DFT results

Q: What does PBEsol give for ordered GaP₀.₂As₀.₈ in R3m (remark: without LO-TO splitting)?
A: The highest zone-center phonon frequency is 357 cm⁻¹.

Experiment gives unstrained Ni3S2 (R32) a highest zone-centre phonon of 351 cm⁻¹ (Raman).
Q: What does PBE give for heazlewoodite (nickel subsulphide) ((0001) in-plane biaxial strain of -3%) (remark: without LO-TO splitting)?
A: The highest zone-center phonon frequency is 381 cm⁻¹.

Task: estimate the PET-MAD-S 1.6 (machine-learned potential) result for Au3In3N2P2 in P4mm (remark: without LO-TO splitting).
Answer: highest zone-center phonon frequency 543 cm⁻¹

Q: What does PBE+D3(BJ) give for Hf2SSe3 in P3m1 (-1% biaxial strain in the (0001) plane) (remark: without LO-TO splitting)?
A: The highest zone-center phonon frequency is 307 cm⁻¹.